Simulation summary

Compound, Space group, Theory, Remark, Volume [Å³/atom], expt.
orthorhombic Ba2CdSb2, #36, MACE-MPA-0 (machine-learned potential), -, 39.2, -
eta-UO3, -, DFT-PBEsol, -, 13.2, UO3 (Pm-3m): volume 17.82 Å³/atom (diffraction)
PdCuZnAl, P4mm, DFT-r2SCAN, -, 13.4, -
MgSnFeF6, C2, DFT-PBEsol, -, 14.0, -
orthorhombic Ti4VMo, #38, DFT-PBEsol, -, 15.5, -
RhNi3, P63/mmc, SevenNet-l3i5 (machine-learned potential), -, 11.8, -
monoclinic FeSbSe, #14, DFT-PBEsol, -, 17.5, -
triclinic HfZr4N, #2, PET-OMAD-S (machine-learned potential), -, 19.2, -
tetragonal LiCdPSe4, #82, DFT-PBEsol, -, 26.2, -
cubic Y2CuGa, #225, SevenNet-0 (machine-learned potential), -, 22.2, -
CrPd4, I4/m, DFT-r2SCAN, not the ground state, 14.8, -
rhombohedral AuAg4, #166, EAM (force field), -, 17.0, -
monoclinic AlGa5Si6P6, #8, BEEF-vdW, -, 20.8, -
monoclinic InCu3Ni2Sn2, #12, PET-OMat-S (machine-learned potential), -, 15.6, -
Fe5CoPd3Pt, Pmm2, DFT-PBEsol, -, 12.8, -
tetragonal Sc2IrO6, #136, DFT-r2SCAN, -, 11.7, -